Calculated properties

GFN1-xTB (tight binding) predicts that InAl2P2As (space group I-4m2) (remark: without LO-TO splitting) has a top zone-centre optical mode of 389 cm⁻¹. DFT-PBE predicts that trigonal CaZn2N2 (space group P-3m1) (remark: without LO-TO splitting) has a top zone-centre optical mode of 441 cm⁻¹. MACE-MPA-0+D3(BJ) (machine-learned potential) predicts that tetragonal Li2BaTa2O7 (space group I4/mmm) (remark: without LO-TO splitting) has a top zone-centre optical mode of 786 cm⁻¹. SevenNet-l3i5 (machine-learned potential) gives rhombohedral InScO3 (space group R32) (remark: without LO-TO splitting) a top zone-centre optical mode of 588 cm⁻¹. DFT-PBE gives Bi2O2Se (space group I4/mmm) (remark: without LO-TO splitting) a top zone-centre optical mode of 417 cm⁻¹. DFT-PBEsol predicts that In3AsSb2 (space group Imm2) (+0.75% biaxial strain in the (001) plane) (remark: without LO-TO splitting) has a top zone-centre optical mode of 206 cm⁻¹. DFT-PBEsol predicts that Pb2MgS2Se (space group P3m1) (remark: without LO-TO splitting) has a top zone-centre optical mode of 269 cm⁻¹. CHGNet 0.3.0+D3(BJ) (machine-learned potential) predicts that monoclinic Ta2O5 (space group P2_1/m) (remark: without LO-TO splitting) has a top zone-centre optical mode of 912 cm⁻¹. DFT (LDA) predicts that trigonal CdHgTe2 (space group P3m1) (remark: without LO-TO splitting) has a top zone-centre optical mode of 160 cm⁻¹. PET-OMat-S (machine-learned potential) predicts that tetragonal Zr4CAs4 (space group I4/mmm) (remark: without LO-TO splitting) has a top zone-centre optical mode of 322 cm⁻¹. DFT-PBE predicts that orthorhombic GaAlPSb (space group Pmm2) (remark: without LO-TO splitting) has a top zone-centre optical mode of 379 cm⁻¹. PET-OMAD-S (machine-learned potential) gives orthorhombic Ca3CdO4 (space group Cmmm) (-1% strain applied along the [100] axis) (remark: without LO-TO splitting) a top zone-centre optical mode of 460 cm⁻¹. Experimentally, unstrained Te (trigonal, P3121) has a highest zone-centre phonon of 140 cm⁻¹ (300 K, Raman scattering). PET-OMat-S+D3(BJ) (machine-learned potential) predicts that trigonal Te (space group P3221) (-4.5% uniaxial strain along [1-100]) (remark: without LO-TO splitting) has a top zone-centre optical mode of 135 cm⁻¹. PET-OMat-S (machine-learned potential) gives Zr2VWMn4 (space group R-3m) (remark: without LO-TO splitting) a top zone-centre optical mode of 266 cm⁻¹. EAM (force field) gives orthorhombic NiAg3 (space group Cmmm) (remark: without LO-TO splitting) a top zone-centre optical mode of 208 cm⁻¹. MACE-MPA-0 (machine-learned potential) gives hexagonal Sb3Te4 (space group P6_3/m) (remark: without LO-TO splitting) a top zone-centre optical mode of 147 cm⁻¹. MS2 predicts that Al2PAs (space group P-4m2) (+5.4% shear strain between [100] and [001]) (remark: without LO-TO splitting) has a top zone-centre optical mode of 436 cm⁻¹. DFT-PBEsol gives stannite Cu2CdSiTe4 (space group I-42m) (at 8 GPa) (remark: without LO-TO splitting) a top zone-centre optical mode of 405 cm⁻¹. EAM (force field) predicts that tetragonal Fe5Co4Pt (space group P4/mmm) (remark: doubtful: it relaxed to a cell whose proportions differ from the given one's by over 8%; without LO-TO splitting) has a top zone-centre optical mode of 289 cm⁻¹. PET-MAD-S 1.6 (machine-learned potential) predicts that orthorhombic Ge5SSe4 (space group Immm) (remark: without LO-TO splitting) has a top zone-centre optical mode of 197 cm⁻¹. MACE-MPA-0 (machine-learned potential) gives orthorhombic HfZr3Ti2N6 (space group Amm2) (remark: without LO-TO splitting) a top zone-centre optical mode of 568 cm⁻¹. PET-OMat-S+D3(BJ) (machine-learned potential) predicts that trigonal Al8Se5S3 (space group P3m1) (remark: without LO-TO splitting) has a top zone-centre optical mode of 472 cm⁻¹. PBE+D3(BJ) gives monoclinic HfSSe (space group C2/m) (at 1.5 GPa) (remark: without LO-TO splitting) a top zone-centre optical mode of 314 cm⁻¹. EAM (force field) gives rhombohedral CoNi2Al (space group R3m) (remark: doubtful: it relaxed to a cell whose proportions differ from the given one's by over 8%; without LO-TO splitting) a top zone-centre optical mode of 314 cm⁻¹.